Simulation summary

C15 HfW2 (Fd-3m) by DFT (LDA) (remark: without LO-TO splitting) → highest phonon wavenumber at q = 0 (without LO–TO splitting) 283 1/cm
Ge5Si2C3 (R3m) by PET-OMat-S (machine-learned potential) (remark: without LO-TO splitting) → highest phonon wavenumber at q = 0 (without LO–TO splitting) 728 1/cm
TiHfO4 (Cmmm), constrained to the GeTiO4 lattice by MACE-MPA-0 (machine-learned potential) (remark: without LO-TO splitting) → highest phonon wavenumber at q = 0 (without LO–TO splitting) 924 1/cm
ZnHf (Pm-3m) by DFT-PBEsol (remark: without LO-TO splitting) → highest phonon wavenumber at q = 0 (without LO–TO splitting) 169 1/cm
In6NAs5 (P3m1) by MACE-MPA-0 (machine-learned potential) (remark: without LO-TO splitting) → highest phonon wavenumber at q = 0 (without LO–TO splitting) 509 1/cm
Sn2Cu9Au (P3m1) by SevenNet-l3i5 (machine-learned potential) (remark: without LO-TO splitting) → highest phonon wavenumber at q = 0 (without LO–TO splitting) 267 1/cm
ScPO4 (I-4), +2.4% equibiaxial strain in (001), other strain components zero by PET-OMAD-S (machine-learned potential) (remark: without LO-TO splitting) → highest phonon wavenumber at q = 0 (without LO–TO splitting) 1006 1/cm
KNa2Te3 (P-62m) by SevenNet-l3i5 (machine-learned potential) (remark: without LO-TO splitting) → highest phonon wavenumber at q = 0 (without LO–TO splitting) 129 1/cm
cubic LaAlO3 (Pm-3m), +2% biaxial strain in the (001) plane by DFT-PBE (remark: without LO-TO splitting) → highest phonon wavenumber at q = 0 (without LO–TO splitting) 689 1/cm
Bi4TaGaCd2 (Pmm2) by PET-OMat-S (machine-learned potential) (remark: without LO-TO splitting) → highest phonon wavenumber at q = 0 (without LO–TO splitting) 164 1/cm
BiSnSbSe4 (R3m) by rVV10 (remark: without LO-TO splitting) → highest phonon wavenumber at q = 0 (without LO–TO splitting) 178 1/cm
cubic perovskite CdCsF3 by DFT (LDA) (remark: without LO-TO splitting) → highest phonon wavenumber at q = 0 (without LO–TO splitting) 413 1/cm
Al3SbAs2 (P3m1), -4.5% equibiaxial strain in (0001), other strain components zero by MACE-MPA-0 (machine-learned potential) (remark: without LO-TO splitting) → highest phonon wavenumber at q = 0 (without LO–TO splitting) 402 1/cm
ZrO2 (P42/nmc), +1.6% uniaxial strain along [100], other dimensions held by DFT-PBEsol (remark: without LO-TO splitting) → highest phonon wavenumber at q = 0 (without LO–TO splitting) 633 1/cm [experiment: unstrained ZrO2 (tetragonal, P42/nmc): highest zone-centre phonon = 648 cm⁻¹ (powder, Raman spectroscopy)]
NiPtCu2 (R3m) by MACE-MPA-0 (machine-learned potential) (remark: without LO-TO splitting) → highest phonon wavenumber at q = 0 (without LO–TO splitting) 251 1/cm
zinc-blende InAs (F-43m), under uniaxial strain of +2% in the [111] direction by DFT (LDA) (remark: without LO-TO splitting) → highest phonon wavenumber at q = 0 (without LO–TO splitting) 213 1/cm [experiment: unstrained InAs (zincblende, F-43m): highest zone-centre phonon = 217.4 cm⁻¹ (300 K, polarized micro-Raman)]